Formula; Space group; System; Functional; Theoretical band gap [eV]; measured
SnSr3Se4; R-3m, rhombohedral; -; HSE; 2.07; -
Ti2Nb3Si3; P63/mcm; -; r²SCAN; 0.00; -
VAgK2Se4; Fddd, orthorhombic; -; r2SCAN+rVV10; 1.22; -
InOCl; Pmmn; -; r²SCAN; 3.11; -
Au2Nb3; I4/mmm, tetragonal; -; r2SCAN+rVV10; 0.00; -
RhB3S3; Cm, monoclinic; -; HSE; 3.05; -
ordered Ga0.5Al0.5Se; P-3m1, trigonal; -; HSE06+D3; 1.60; -
ZnPbCl6; C2, monoclinic; -; HSE; 2.76; -
Al4BaLiO6N; P6_3mc, hexagonal; -; HSE; 6.53; -
ScCuSe2; P3m1, trigonal; -; HSE06+D3; 1.52; -
LuKS2; R-3m, rhombohedral; -; HSE; 3.27; optical gap = 4.03 eV (at room temperature, by photoluminescence excitation, on Eu-doped single-crystalline platelets)
Pt2ZrSr; Pmmn, orthorhombic; no spin; r2SCAN+rVV10; 0.00; -
RhFeYSi2; I-4m2, tetragonal; -; r2SCAN+rVV10; 0.00; -
Mo6HgS8; R-3, rhombohedral; -; r²SCAN; 0.00; -
CaB2O4-I; -; -; DD-r2SCANH; 9.25; -
HfNiF8; C2/m, monoclinic; -; HSE; 2.21; -
Hg2SiO4; Fddd, orthorhombic; -; HSE; 2.91; -
ZrOF; P21/c; -; HSE; 0.69; -
MgCaCs2Cl6; Fm-3m, cubic; -; HSE; 6.84; -
ordered Na0.5Li0.5HfGe; P-4m2, tetragonal; -; GGA-PBE; 0.00; -
NaLaS2; C2; -; HSE; 3.19; -
CsLiWO4; P31c; -; GGA-PBEsol; 4.89; -
NaLuO2; Fd-3m; -; HSE; 5.64; -
RuNbSb half-Heusler; -; -; r2SCAN+rVV10; 0.56; -